{"compound": "rhombohedral barium orthoarsenate", "space_group": "R-3m, no. 166", "method": "hybrid DFT (HSE06)", "calculated smallest direct band-gap energy E_g,dir [eV]": 6.49, "calculated band gap in the presence of spin-orbit coupling [eV]": 6.27}
{"compound": "tistarite (titanium sesquioxide)", "experiment": "density 4.6 g/cm³ (hexagonal, theoretical density)", "method": "hybrid DFT (HSE06)", "calculated smallest direct band-gap energy E_g,dir [eV]": 1.85, "density [g/cm³]": 4.53, "ΔE vs. competing phases [meV atom⁻¹]": 26}
{"compound": "MnTiF8", "space_group": "C2/m", "method": "hybrid DFT (HSE06)", "calculated smallest direct band-gap energy E_g,dir [eV]": 3.76}
{"compound": "perovskite YGaO3", "space_group": "Pnma", "method": "r2SCANh", "calculated smallest direct band-gap energy E_g,dir [eV]": 5.80, "density [g/cm³]": 6.30, "ΔE vs. competing phases [meV atom⁻¹]": 30}
{"compound": "orthorhombic Zn2OH(OH)", "space_group": "Pmn21, no. 31", "method": "DFT (r2SCAN)", "calculated smallest direct band-gap energy E_g,dir [eV]": 2.14}
{"compound": "monoclinic Zr2N2Po", "space_group": "P21/m, no. 11", "method": "hybrid DFT (HSE06)", "calculated smallest direct band-gap energy E_g,dir [eV]": 1.12, "calculated band gap in the presence of spin-orbit coupling [eV]": 0.46}
{"compound": "chalcopyrite CdSiSb2", "method": "hybrid DFT (HSE06)", "calculated smallest direct band-gap energy E_g,dir [eV]": 0.84}
{"compound": "Pb3Hf2O10", "space_group": "Pbcn", "method": "hybrid DFT (HSE06)", "calculated smallest direct band-gap energy E_g,dir [eV]": 1.80, "calculated band gap in the presence of spin-orbit coupling [eV]": 1.80}
{"compound": "SrCuN", "space_group": "Pnma", "method": "hybrid DFT (HSE06)", "calculated smallest direct band-gap energy E_g,dir [eV]": 1.15}
{"compound": "β′-molybdic oxide", "experiment": "MoO3 (orthorhombic alpha-MoO3, Pnma): smallest direct gap 3.2 eV (nanostructure, diffuse reflectance spectroscopy)", "method": "r2SCAN+U", "calculated smallest direct band-gap energy E_g,dir [eV]": 2.04}
{"compound": "monoclinic bismuth sulphate", "space_group": "C2/c, no. 15", "method": "hybrid DFT (HSE06)", "calculated smallest direct band-gap energy E_g,dir [eV]": 6.05, "calculated band gap in the presence of spin-orbit coupling [eV]": 4.87}
{"compound": "rhombohedral GaAl3O6", "space_group": "R-3, no. 148", "experiment": "GaAl3O6 (alloy, R-3c): band gap 7.88 eV (film, XPS energy-loss onset)", "method": "DFT (r2SCAN)", "calculated smallest direct band-gap energy E_g,dir [eV]": 5.51}